Simulation summary

crystal  symmetry  system  observed  method  result
orthorhombic hafnium oxide  Pbca, #61  -  HfO2 (phase not stated): electronic permittivity = 4 (from refractive index squared), refractive index = 1.95 (infrared)  revPBE  frequency of the lowest Γ-point optical mode (negative values denote imaginary frequencies) 76.63 cm⁻¹; average ε$_∞$ 4.850; long-wavelength refractive index n$_∞$ averaged over polarisation directions 2.202
trigonal N8 Nb2 Ti3 W3  P3m1, #156  +2% biaxial strain in the (0001) plane  -  r²SCAN  relative change in the (0001) interplanar spacing -0.774 %
orthorhombic Al2 As1 Ga2 N3  Fmm2, #42  -  -  HSE06@PBE  computed minimum direct band gap 1.631 eV
orthorhombic O6 Pb1 Sr1 Zr2  Pmm2, #25  +0.5% uniaxial strain along [010]  -  GGA-PBEsol  strain energy per atom 0.185 meV atom⁻¹; axial stress under uniaxial loading (tensile positive) 1.022 GPa
tetragonal C1 Cd4 F4  I4/mmm, #139  -  -  HSE06@PBE  computed minimum direct band gap 2.788 eV
tetragonal ordered Cd$_{0.5}$Hg$_{0.5}$S  P-4m2, #115  -2.25% biaxial strain in the (001) plane, other dimensions held  -  MACE-MPA-0 (machine-learned potential)  frequency of the lowest Γ-point optical mode (negative values denote imaginary frequencies) 25.98 cm⁻¹
monoclinic Eu1 Ga2 S2 Se2  Pm, #6  +3% biaxial strain in the (001) plane  -  GGA-PBE  mean atomic volume 26.5 Å³ per atom
GaAl  Pm-3m  -  -  PET-OMAD-S (machine-learned potential)  mean atomic volume 17.1 Å³ per atom
hexagonal Fe6 Sc1 Sn6  P6/mmm, #191  -  -  GGA-PBE  magnetization M 0.00 μB per atom
hexagonal O3 Pb1 Zr2  P-6m2, #187  -  -  GGA-PBE  mean density of states in a window of roughly ±0.2 eV centred on E$_F$ 0.553 states/eV per atom
trigonal ordered Sc$_{0.5}$Ga$_{0.5}$N  P3m1, #156  at 3 GPa  -  GW (G₀W₀@PBEsol)  computed band gap 3.00 eV
zincospiroffite (Zn$_2$Te$_3$O$_8$)  -  -  volume = 14.82 Å³/atom (diffraction)  GGA-PBEsol  mean atomic volume 14.5 Å³ per atom
Hg5S2Se2Te  Imm2  +4.5% shear strain between [010] and [100]  -  LDA  computed band gap 0.00 eV
orthorhombic ordered Ge$_{0.5}$Si$_{0.5}$O$_2$  Cmmm, #65  -1% biaxial strain in the (100) plane  -  GGA-PBEsol  strain energy per atom 4.094 meV atom⁻¹; direction-averaged in-plane stress σ$_{ip}$ (positive for tension) -7.215 GPa
TaRu  R-3m  -  -  GGA-PBEsol  mean density of states in a window of roughly ±0.2 eV centred on E$_F$ 1.177 states/eV per atom; Fermi-surface average of v$_F$ 4.322 10⁵ m/s
Zn5S2Se2Te  I-4m2  +3% uniaxial strain along [001], other dimensions held  -  PBEsol0  computed minimum direct band gap 2.542 eV
orthorhombic Cl1 Cs1 F1 H1  Ima2, #46  -1% biaxial strain in the (010) plane  -  HSE06@PBE  computed band gap 6.66 eV
trigonal ordered W$_{0.375}$Mo$_{0.625}$N  P-3m1, #164  -3% biaxial strain in the (0001) plane  -  GGA-PBEsol  mean density of states in a window of roughly ±0.4 eV centred on E$_F$ 0.373 states/eV per atom; strain energy per atom 48.19 meV atom⁻¹; direction-averaged in-plane stress σ$_{ip}$ (positive for tension) -26.59 GPa
orthorhombic Ag1 In1 O1  Pma2, #28  +1.6% uniaxial strain along [010], other dimensions held  -  rev-vdW-DF2  mean density of states in a window of roughly ±0.4 eV centred on E$_F$ 0.149 states/eV per atom; strain energy per atom 0.567 meV atom⁻¹; axial stress under uniaxial loading (tensile positive) 0.819 GPa
tetragonal Ba2 Nb1 O6 Ti1  P4/mmm, #123  -  -  rVV10  computed band gap 0.00 eV
orthorhombic ordered Mg$_{0.25}$Zn$_{0.75}$O  Pmm2, #25  -  Mg0.25Zn0.75O (alloy, P63mc): band gap = 3.83 eV (film, optical absorption)  GGA-PBE  computed band gap 1.17 eV
rhombohedral ordered Ge$_{0.9}$Sn$_{0.1}$  R3m, #160  -  -  PET-MAD-S 1.6 (machine-learned potential)  mean atomic volume 24.2 Å³ per atom
CeOTe  P3m1  +1.6% biaxial strain in the (11-20) plane, other dimensions held  -  GGA-PBE  computed band gap 0.00 eV
tetragonal Co1 Ni3 Pd1 Pt3  P-4m2, #115  -  -  SevenNet-l3i5 (machine-learned potential)  E$_{form}$ -0.09 eV per atom